Simulation summary

| Crystal | Symmetry | Case | Theory | Remark | Result | experiment |
|---|---|---|---|---|---|---|
| Cd2GeSiN4 | I-4 | using the Zn2GeSiN4 cell parameters | GAM | - | theoretical lowest direct band-gap energy E_dir 2.538 eV | - |
| Pb4Cd2Se5Te | P-3m1 | -0.75% biaxial strain in the (0001) plane | DSH | - | theoretical lowest direct band-gap energy E_dir 0.777 eV | - |
| TlHBr | Immm | - | DFT-HSE06 | - | theoretical lowest direct band-gap energy E_dir 3.398 eV | - |
| Al5As2Sb3 | I-4m2 | using the Ga5As2Sb3 cell parameters | HISS+SOC | - | theoretical lowest direct band-gap energy E_dir 1.698 eV | - |
| RbCl2F | P4/mmm | +1% uniaxial deformation along [100], cell otherwise fixed | B3LYP | - | theoretical lowest direct band-gap energy E_dir 4.237 eV; E_strained − E_unstrained 0.244 meV/atom; uniaxial stress (+ tensile, − compressive) 0.267 GPa | - |
| Hg3NI3 | Pm | - | PBEsol+D3(BJ) | doubtful: the gap is so narrow that the bands may be crossed or inverted | theoretical lowest direct band-gap energy E_dir 0.095 eV | - |
| Mg2Zn3S3Te2 | R3m | - | revPBE0 | - | theoretical lowest direct band-gap energy E_dir 1.994 eV | - |
| 2H-AlAuO2 | - | - | DFT-PBEsol | - | theoretical lowest direct band-gap energy E_dir 1.682 eV | - |
| Sc2YAlN4 | P3m1 | - | TASK | - | theoretical lowest direct band-gap energy E_dir 3.117 eV | - |
| AgCs5Cl4 | I4/mmm | [001] axis strained uniaxially by +0.8% | DFT-PBEsol | - | theoretical lowest direct band-gap energy E_dir 1.372 eV | - |
| PNO | Cc | - | DFT-PBEsol | - | theoretical lowest direct band-gap energy E_dir 5.507 eV | - |
| Cd2SeTe | P3m1 | - | DFT-HSE06 | - | theoretical lowest direct band-gap energy E_dir 1.054 eV | - |
| Cd5S4Se | R3m | - | HSE03 | - | theoretical lowest direct band-gap energy E_dir 1.488 eV | - |
| Ga2Te5 | I4/m | +1.2% isotropic strain within the (001) plane | MGGAC | - | theoretical lowest direct band-gap energy E_dir 1.891 eV | Ga2Te5 (I4/m): smallest direct gap 1.36 eV (film, optical absorption corrected for scattering) |
| ZnBeGe2As4 | I-4 | - | DFT (LDA) | - | theoretical lowest direct band-gap energy E_dir 0.675 eV | - |
| AlAg2BS4 | I-4 | - | DD-r2SCANH | - | theoretical lowest direct band-gap energy E_dir 3.846 eV | - |
| Al3In2N5 | I-4m2 | using the In2Ga3N5 cell parameters | r2SCAN0 | - | theoretical lowest direct band-gap energy E_dir 3.010 eV | - |
| AlNaSe2O8 | C2/m | - | DFT-PBEsol | - | theoretical lowest direct band-gap energy E_dir 3.389 eV | - |
| InScN2 | P4/nmm | (001) in-plane biaxial strain of +1.5%, no out-of-plane cell relaxation | DFT-HSE06 | - | theoretical lowest direct band-gap energy E_dir 1.742 eV | - |
| Sn2GeSi | P-4m2 | at 4 GPa | DFT-PBEsol | doubtful: the gap is so narrow that the bands may be crossed or inverted | theoretical lowest direct band-gap energy E_dir 0.268 eV | - |
| Sr3Ti2GeO9 | P-3m1 | - | DFT-HSE06 | - | theoretical lowest direct band-gap energy E_dir 4.148 eV | - |
| FeRuZrGe | F-43m | - | r2SCAN+rVV10 | - | theoretical lowest direct band-gap energy E_dir 0.429 eV | - |
| GeSi2 | I41/amd | at 0.5 GPa | TASK | - | theoretical lowest direct band-gap energy E_dir 0.865 eV | - |
| Sn2TiSe6 | C2/m | - | DFT-HSE06 | - | theoretical lowest direct band-gap energy E_dir 0.907 eV | - |
| IrKTe2 | P-3m1 | - | r2SCANh | - | theoretical lowest direct band-gap energy E_dir 1.904 eV | - |
| Al2SeS | P3m1 | - | HSE06+D3 | - | theoretical lowest direct band-gap energy E_dir 3.243 eV | - |
| Al2GaScN4 | P3m1 | [0001] axis strained uniaxially by +1% | DFT-PBEsol | - | theoretical lowest direct band-gap energy E_dir 3.005 eV | - |
| Ca4PBr5 | C2/m | - | MS0 | - | theoretical lowest direct band-gap energy E_dir 2.703 eV | - |
| Mo3S2Se3Te | Cm | - | r2SCAN0 | - | theoretical lowest direct band-gap energy E_dir 2.516 eV | - |
| Hg4CdS2Se3 | Imm2 | - | DFT-HSE06 | - | theoretical lowest direct band-gap energy E_dir 0.298 eV; orientationally averaged effective hole mass (harmonic average) 0.093 m₀ | - |
| TiCs2Se3 | Cmcm | - | DD-r2SCANH | - | theoretical lowest direct band-gap energy E_dir 2.475 eV | - |
| SrF2 | P-62m | using the BaF2 cell parameters | DFT-HSE06 | - | theoretical lowest direct band-gap energy E_dir 7.933 eV | - |